DFT results

We ran LDA on C substituting for N (site 1 of 5) in Ga8N5P3 (space group P3m1) (1 in 15) (remark: doubtful: it includes the strain energy of another functional's geometry) and found that its substitution energy is 2.2 eV.
We ran PBEsol on a neutral vacancy on the lead sublattice ($\mathrm{V_{Pb}}$) (site 2 of 3) in MgPb$_{6}$S$_{7}$ (space group P$\bar{1}$) (vs. pure elements, 28 atoms/cell) and found that its ΔE$_{f}$ is 2.2 eV.
When an antimony-for-silicon substitution ($\mathrm{Sb_{Si}}$) in reidite (zirconium silicate) (space group I4$_{1}$/a) (1 out of 8) is calculated with ωB97X (remark: doubtful), the calculated width of the largest electronic gap close to E$_{F}$ is 6.070 eV. Experiment gives undoped ZrSiO4 (I41/amd) a band gap of 7.1 eV (estimate from synchrotron-excited luminescence spectra).
We ran TM on Sc$_{4}$CN(0 1 0) (space group C2/m) (film thickness 9.7 Å) and found that its D(E) averaged from about 0.2 eV below to about 0.2 eV above E$_{F}$ is 0.836 states/eV per atom.
We ran PET-MAD-S 1.6 (machine-learned potential) on the (100) surface of Rb2CaCl2I2 (space group I4/mmm) (13.3 Å film) and found that its surface formation energy is 0.2 J m⁻².
When a sulfur-for-carbon substitution ($\mathrm{S_{C}}$) in Hf$_{2}$Ti$_{2}$CN$_{3}$ (space group P4/mmm) (1 out of 4) is calculated with MACE-MPA-0 (machine-learned potential), the substitution energy is 0.4 eV.
We ran r2SCAN on a silver-for-copper substitution ($\mathrm{Ag_{Cu}}$) in Mg$_{4}$CuO$_{5}$ (space group I4/mmm) (1 out of 5) and found that its substitution energy is 1.6 eV.
We ran r2SCAN on a neutral vacancy on the rhodium sublattice ($\mathrm{V_{Rh}}$) in a sheet of GeRhTe$_{3}$ (vs. pure elements, 30 atoms/cell) (remark: doubtful: a missing or small moment may come from starting with too little spin, or none) and found that its ΔE$_{f}$ is 3.1 eV.
We ran AM05+U on a platinum-for-titanium substitution ($\mathrm{Pt_{Ti}}$) in TiRuO$_{3}$ (space group P2$_{1}$/m) (1 out of 8) and found that its total magnetic moment per cell is 0.007 μB and its maximum spin magnetic moment on a single atom is 0.031 μB.
When As substituting for Te (site 2 of 3) in a sheet of Bi2Te3 (1 in 18) is calculated with HSE06, the work function φ is 5.4 eV.
We ran HSE06 on a zirconium-for-tantalum substitution ($\mathrm{Zr_{Ta}}$) (site 1 of 2) in Bi$_{4}$Ta$_{2}$O$_{11}$ (space group P$\bar{1}$) (1 out of 4) and found that its length of lattice vector a is 6.637 Å, its lattice parameter b is 7.670 Å, its lattice parameter c is 9.943 Å, its average of the 6 shortest interatomic distances from the doping site is 2.092 Å and its change in average atomic volume is -0.364 %.
When Ti$_{3}$Br$_{2}$Cl$_{4}$ (space group P1) is calculated with HSE06+D3, the mixing energy relative to TiCl$_{2}$ and TiBr$_{2}$ in the R3m structure is 4.507 meV per atom.